Calculated properties

Na2YBiSe4 (space group P2/m)
functional: hybrid DFT (HSE06)
volume per atom: 26.3 A^3/atom

NbPt2 (space group Immm), -0.8% biaxial strain in the (001) plane
functional: PET-MAD-S 1.6 (machine-learned potential)
remark: without LO-TO splitting
highest-frequency Γ mode without LO–TO splitting: 197 cm⁻¹

rhombohedral potassium scandium indium bromide (KScIn₂Br₆) (space group #146)
functional: PET-OMat-S (machine-learned potential)
E_form: -1.45 eV per atom

trigonal calcium silver selenide (CaAg₂Se₂) (space group #164), on the lattice of CaAg2Te2
functional: r2SCAN50
computed bandgap: 3.61 eV

monoclinic EuSrSb₂As₂ (space group #6)
functional: DFT (PBEsol)
total magnetic moment per atom: 1.12 Bohr magnetons per atom

rhombohedral intermetallic SrPd (space group #166)
functional: vdW-DF-C09
computed bandgap: 0.00 eV

rhombohedral calcium lanthanum vanadium oxide (CaLa₂VO₆) (space group #148)
functional: DFT (r2SCAN)
remark: without LO-TO splitting
highest-frequency Γ mode without LO–TO splitting: 692 cm⁻¹

tetragonal intermetallic NiBiIn₄ (space group #123)
functional: DFT (r2SCAN)
cell parameter a: 4.431 angstrom
unit cell dimension c: 7.747 angstrom
crystallographic density D_x: 7.935 g/cm^3
average nearest-neighbor distance: 2.781 angstrom
average distance d_avg from Ni to the 8 nearest atoms: 2.693 angstrom

monoclinic calcium tantalum niobium oxide (CaTaNbO₆) (space group #8)
functional: MACE-MPA-0 (machine-learned potential)
bulk modulus B_0: 94 GPa

rhombohedral MoTiCN (space group #160), at 7.5 GPa
functional: DFT (r2SCAN)
volume per atom: 9.8 A^3/atom

orthorhombic MgCdZn₄Se₂Te₄ (space group #21), +3.6% shear strain between [100] and [010]
functional: DFT (PBEsol)
lowest Γ-point phonon frequency excluding acoustic modes (imaginary reported as negative): 40.08 cm⁻¹

Sc2Ge2S7 (space group C2/m)
functional: DFT (PBEsol)
bulk modulus B_0: 54 GPa

rhombohedral sodium chromium tin iodide (Na₂CrSnI₆) (space group #146)
functional: DFT (PBEsol)
lowest Γ-point phonon frequency excluding acoustic modes (imaginary reported as negative): 36.32 cm⁻¹

orthorhombic intermetallic Zr₂Pd₄HgAu (space group #65)
functional: LDA (VWN)
remark: doubtful: it includes the strain energy of another functional's geometry
energy of mixing ΔE_mix (reference states: ZrPd₂Au and ZrPd₂Hg, both in space group I4/mmm): -3.052 meV/atom

tetragonal intermetallic Rh₂PtIn (space group #139)
functional: SCAN
computed bandgap: 0.00 eV

hexagonal diyttrium carbide (space group #194)
functional: optPBE-vdW
E_form: -0.38 eV per atom

rhombohedral MoSeTe (space group #160), +3% biaxial strain in the (0001) plane
functional: HSE12
computed direct gap E_g,dir: 1.541 eV

NbBTe (space group R-3m)
functional: r2SCAN+D3(BJ)
volume per atom: 16.8 A^3/atom

Mg2SiO4 (space group Fd-3m), -3% uniaxial strain along [111]
functional: DFT (r2SCAN)
volume per atom: 9.2 A^3/atom
experimental value: unstrained Mg2SiO4 (Fd-3m): volume = 9.36 Å³/atom (diffraction)

tetragonal La₄SnSeS₂ (space group #119)
functional: hybrid DFT (HSE06)
computed bandgap: 0.00 eV

TiMoC (space group R-3m)
functional: DFT (r2SCAN)
E_form: -0.50 eV per atom

tetragonal ZnAl₆SiN₈ (space group #111)
functional: PET-MAD-S 1.6 (machine-learned potential)
E_form: -1.43 eV per atom

FeB-type titanium monosilicide (space group #62), +1.6% biaxial strain in the (100) plane, other dimensions held
functional: DFT (r2SCAN)
average nearest-neighbor distance: 2.510 angstrom
shortest Si nearest-neighbour distance: 2.420 angstrom
maximum first-shell bond length around silicon: 2.770 angstrom

orthorhombic lead cadmium telluride (Pb₃CdTe₄) (space group #47)
functional: hybrid DFT (HSE06)
remark: doubtful: the gap is so narrow that the bands may be crossed or inverted
computed bandgap: 0.11 eV

GaAlPAs (space group R3m)
functional: hybrid DFT (HSE06)
computed bandgap: 2.13 eV

BCl (space group P42/nmc), at 2 GPa
functional: HSE06+BSE
electron–hole binding energy of the lowest direct excitonic state: 1.958 eV
optical gap (lowest bright exciton): 3.388 eV

rhombohedral intermetallic BaRh₂Zn (space group #166)
functional: hybrid DFT (HSE06)
lowest Γ-point phonon frequency excluding acoustic modes (imaginary reported as negative): 41.66 cm⁻¹

rhombohedral YCa₂SbO₆ (space group #146)
functional: hybrid DFT (HSE06)
computed bandgap: 5.63 eV

rhombohedral intermetallic Nb₂V₃Al (space group #166), -2.4% biaxial strain in the (11-20) plane
functional: hybrid DFT (HSE06)
DOS within ~0.2 eV of E_F: 0.762 states/eV per atom
strain energy: 14.29 meV/atom
average in-plane stress (σ_xx + σ_yy)/2 (tensile > 0): -6.984 GPa

Cd3In (space group Pm-3m)
functional: DFT (PBEsol)
lowest Γ-point phonon frequency excluding acoustic modes (imaginary reported as negative): 59.82 cm⁻¹

hexagonal intermetallic LaAuSn (space group #186)
functional: DFT (r2SCAN)
cell parameter a: 4.761 angstrom
unit cell dimension c: 8.065 angstrom
crystallographic density D_x: 9.538 g/cm^3
average nearest-neighbor distance: 2.940 angstrom
shortest Sn nearest-neighbour distance: 2.810 angstrom
maximum first-shell bond length around tin: 2.810 angstrom
experimental value: a = 4.738, c = 7.863 Å (LiGaGe-type hexagonal, single crystal, 296 K, single-crystal XRD)

monoclinic sodium ozonide (space group #4)
functional: r2SCAN+rVV10
volume per atom: 12.6 A^3/atom
experimental value: NaO3 (Imm2): volume = 13.33 Å³/atom (diffraction)